Computed values

Crystal & Symmetry & Case & experimental value & Method & Remark & Result \\
\hline
TiNi$_3$ & R$\bar{3}$m & - & - & DFT-PBEsol & - & density of electronic states g(E) within roughly 0.4 eV on either side of the Fermi level 0.349 states/eV per atom; structural energy difference relative to the I4/mmm form -60.08 meV per atom \\
PtSn$_2$Nb$_2$S$_{10}$ & P$\bar{3}$m1 & external pressure of 6 GPa & - & r²SCAN+rVV10 & - & density of electronic states g(E) within roughly 0.4 eV on either side of the Fermi level 0.250 states/eV per atom \\
YTiAu6 & P1 & P1 order with 67% unlike pairs & - & DFT-HSE06 & - & density of electronic states g(E) within roughly 0.4 eV on either side of the Fermi level 0.396 states/eV per atom \\
platinum diselenide & Pa$\bar{3}$ & - & - & DFT-HSE06 & - & density of electronic states g(E) within roughly 0.4 eV on either side of the Fermi level 0.459 states/eV per atom \\
Sc$_2$Co$_9$Ga & P4/mmm & - & - & DFT-r2SCAN & - & density of electronic states g(E) within roughly 0.4 eV on either side of the Fermi level 0.691 states/eV per atom; spin polarization P close to the Fermi level -76.19 %; largest on-site spin moment 1.614 μB \\
cubic CuRh$_2$O$_4$ & - & - & CuRh2O4 (tetragonally distorted spinel, I41/amd): ordered moment = 0.56 μB (powder, for Cu, 4 K, neutron scattering) & SCAN & - & density of electronic states g(E) within roughly 0.4 eV on either side of the Fermi level 0.648 states/eV per atom; spin polarization P close to the Fermi level -51.20 %; largest on-site spin moment 0.399 μB \\
Ta$_2$TiWCo$_8$ & P$\bar{4}$m2 & external pressure of 2 GPa & - & DFT-PBEsol & - & density of electronic states g(E) within roughly 0.4 eV on either side of the Fermi level 1.450 states/eV per atom; spin polarization P close to the Fermi level -8.25 %; largest on-site spin moment 0.279 μB \\
NbW$_3$Se$_7$Te & P3m1 & - & - & GFN1-xTB (tight binding) & - & density of electronic states g(E) within roughly 0.4 eV on either side of the Fermi level 0.384 states/eV per atom; Hill-averaged shear modulus G$_H$ 31.82 GPa; VRH-averaged elastic modulus E 80.72 GPa; single-crystal elastic constant C11 129.0 GPa; single-crystal elastic constant C12 36.83 GPa; single-crystal elastic constant C13 24.39 GPa \\
Zr$_4$Pt$_2$NiPd & P1 & 67% unlike-species pairs, P1 ordering & - & BEEF-vdW & - & density of electronic states g(E) within roughly 0.4 eV on either side of the Fermi level 0.853 states/eV per atom \\
La2FePdGe4 & Amm2 & spins alternating (100) planes & - & DFT-PBEsol & - & density of electronic states g(E) within roughly 0.4 eV on either side of the Fermi level 0.673 states/eV per atom; largest on-site spin moment 1.198 μB; E − E$_{FM}$ (reference started ferromagnetic) -27.80 meV per Fe atom \\
Zr$_3$TiTe$_8$ & C2/m & - & - & SCAN+rVV10 & - & density of electronic states g(E) within roughly 0.4 eV on either side of the Fermi level 0.343 states/eV per atom \\
MnFe8Co3Pd4 & P4mm & - & - & DFT-HSE06 & - & density of electronic states g(E) within roughly 0.4 eV on either side of the Fermi level 0.292 states/eV per atom; spin polarization P close to the Fermi level -34.05 %; largest on-site spin moment 3.441 μB \\
Ag$_8$InSn$_2$ & C2/m & - & - & DFT-PBEsol & - & density of electronic states g(E) within roughly 0.4 eV on either side of the Fermi level 0.299 states/eV per atom \\
Zr$_{12}$Cu$_3$Ni & I4/mmm & - & - & HSE12s & - & density of electronic states g(E) within roughly 0.4 eV on either side of the Fermi level 0.741 states/eV per atom \\
Ag8In2SnPbSb4 & Cmmm & - & - & r²SCAN+SOC & doubtful & density of electronic states g(E) within roughly 0.4 eV on either side of the Fermi level 0.347 states/eV per atom \\
TiW$_3$S$_4$Se$_4$ & P3m1 & - & - & r²SCAN+D3(BJ) & - & density of electronic states g(E) within roughly 0.4 eV on either side of the Fermi level 0.127 states/eV per atom \\
Co$_3$Pt$_4$Cu$_5$ & P3m1 & under uniaxial strain of -1.5% in the [11$\bar{2}$0] direction & - & DFT-PBEsol & - & density of electronic states g(E) within roughly 0.4 eV on either side of the Fermi level 0.745 states/eV per atom; spin polarization P close to the Fermi level -32.91 %; largest on-site spin moment 1.832 μB; strain energy 2.776 meV per atom; uniaxial tensile stress (negative in compression) -4.843 GPa \\
Zr$_3$Pd$_3$Al$_2$Ga & Amm2 & 33% unlike-species pairs, Amm2 ordering & - & OFR2 & - & density of electronic states g(E) within roughly 0.4 eV on either side of the Fermi level 0.491 states/eV per atom \\
C12H8Br2AuN4 & P-1 & at 5 GPa & - & rVV10 & doubtful: the average over energy may be far from the value at the Fermi level itself, and can even change the other way & density of electronic states g(E) within roughly 0.4 eV on either side of the Fermi level 0.104 states/eV per atom \\
Zr$_2$CrMnCo$_2$ & Cmcm & biaxially strained by -1.5% in the (100) plane & - & HSEsol & - & density of electronic states g(E) within roughly 0.4 eV on either side of the Fermi level 0.513 states/eV per atom; spin polarization P close to the Fermi level -17.64 %; largest on-site spin moment 2.973 μB \\
Hf2IrPtCu2Al2 & Pmmm & - & - & DFT-PBEsol & - & density of electronic states g(E) within roughly 0.4 eV on either side of the Fermi level 0.399 states/eV per atom; energy difference ΔE with respect to the P$\bar{4}$m2 ordered configuration 100.1 meV per atom \\
Pd$_3$TaTeSe$_7$ & Pm & under uniaxial strain of -2.4% in the [001] direction & - & DFT (LDA) & - & density of electronic states g(E) within roughly 0.4 eV on either side of the Fermi level 0.446 states/eV per atom \\
Ag4 Al6 Ir1 Ni1 & P4mm & - & - & DFT-HSE06 & - & density of electronic states g(E) within roughly 0.4 eV on either side of the Fermi level 0.247 states/eV per atom \\
BaSrCo$_4$P$_8$ & P4/mmm & biaxially strained by +3% in the (001) plane & - & optB86b-vdW & - & density of electronic states g(E) within roughly 0.4 eV on either side of the Fermi level 0.563 states/eV per atom; average of the two in-plane principal stresses (tension taken as positive) 5.593 GPa \\
ZrCr6Ge6 & P6/mmm & -0.75% uniaxial strain along [0001] & - & MS-PBEl & - & density of electronic states g(E) within roughly 0.4 eV on either side of the Fermi level 0.702 states/eV per atom \\
WMo3P6Sb2 & Cm & - & - & DFT-HSE06 & - & density of electronic states g(E) within roughly 0.4 eV on either side of the Fermi level 0.131 states/eV per atom \\
Zr$_4$VMo$_5$Ir$_2$ & Amm2 & strained +2.4% in shear between [100] and [001] & - & DFT-PBEsol & - & density of electronic states g(E) within roughly 0.4 eV on either side of the Fermi level 0.821 states/eV per atom; strain energy 2.011 meV per atom; shearing stress 1.570 GPa \\
Sc$_6$FeZn$_5$ & Immm & - & - & SG4 & - & density of electronic states g(E) within roughly 0.4 eV on either side of the Fermi level 0.713 states/eV per atom \\
HfZr$_2$Pt$_2$NiAl$_3$ & Ima2 & - & - & DFT-HSE06 & - & density of electronic states g(E) within roughly 0.4 eV on either side of the Fermi level 0.290 states/eV per atom \\
CaCoGe & Pnma & external pressure of 6 GPa & - & DFT-HSE06 & - & density of electronic states g(E) within roughly 0.4 eV on either side of the Fermi level 0.440 states/eV per atom; Hill-averaged shear modulus G$_H$ 55.88 GPa; VRH-averaged elastic modulus E 144.3 GPa; ΔH relative to P4/nmm 111.6 meV per atom; isotropic Poisson ratio (VRH) 0.291; longitudinal sound speed in the polycrystalline material 5.684 km/s \\
K2 Rb1 S6 Yb3 & C2/m & - & - & DFT-HSE06 & doubtful: a missing or small moment may come from starting with too little spin, or none & density of electronic states g(E) within roughly 0.4 eV on either side of the Fermi level 0.596 states/eV per atom \\
Ti$_4$Pt$_2$In$_5$ & P2/m & with the lattice vectors of Hf$_4$Pt$_2$In$_5$ & - & vdW-DF2 & - & density of electronic states g(E) within roughly 0.4 eV on either side of the Fermi level 0.913 states/eV per atom \\